Computed values

r²SCAN+rVV10 predicts that KTl2TaTe4 (space group I-42m) has a net spin moment of 0.00 μB/atom.
PBE0 gives dolomite CaMg(CO3)2 (space group R-3) a calculated minimum direct band gap of 8.52 eV, a density ρ of 2.85 g/cm³ and a formation energy with respect to competing phases of -4 meV atom⁻¹. Measurements on it find a density of 2.87 g/cm³ (dolomite, specific gravity).
r²SCAN gives BaZnSi (space group P4/nmm) a cell volume per atom of 25.7 Å³/atom. In the lab, BaZnSi (P63/mmc) shows a volume of 26.90 Å³/atom (diffraction).
PBE0 predicts that Cs2NaAlF6 (space group Fm-3m) has a calculated minimum direct band gap of 9.87 eV and a density ρ of 4.40 g/cm³.
r²SCAN gives AcSCl (space group Pca21) a density ρ of 5.24 g/cm³, a formation energy with respect to competing phases of 16 meV atom⁻¹ and an atomisation energy per atom of 5.28 eV/atom.
PBEsol+DMFT at 600 K, paramagnetic gives Suzuki-type Na6FeCl8 (double counting: following, kelvin: 600) a paramagnetic DFT+DMFT gap of 3.6 eV, a largest long-lived local moment along one axis in paramagnetic DMFT of 3.9 μ_B and a max. local √⟨m_z²⟩ (DMFT) of 3.89 μ_B.
HSE gives RbU2O6 (space group P4/nmm) an Eg (HSE06) of 2.94 eV.
r²SCAN+U predicts that Bi2CoFeO6 (space group I4mm) has a density ρ of 7.90 g/cm³ and a formation energy with respect to competing phases of 31 meV atom⁻¹.
r²SCAN predicts that LiBaTaO4 (space group I-4) has a net spin moment of 0.00 μB/atom.
HSE predicts that Cs3ScSiS5 (space group C2/m) has a net spin moment of 0.00 μB/atom.
r²SCAN gives LiCd4As3 (space group Cm) a net spin moment of 0.00 μB/atom.
r²SCAN predicts that RbLuHf2O6 (space group Pmc21) has a cell volume per atom of 13.2 Å³/atom.
r²SCAN+rVV10 predicts that VI2 (space group Pnma) has a net spin moment of 1.00 μB/atom.
r²SCAN predicts that Sc3CoNi2Bi3 (space group Imm2) has a cell volume per atom of 20.1 Å³/atom.
GGA-PBE gives Sc4O (space group Pm-3m) a formation energy from the elements of -1.10 eV/atom.
r²SCAN predicts that Na4Al3Ge3O12Br (space group P-43n) has a calculated energy gap of 4.65 eV.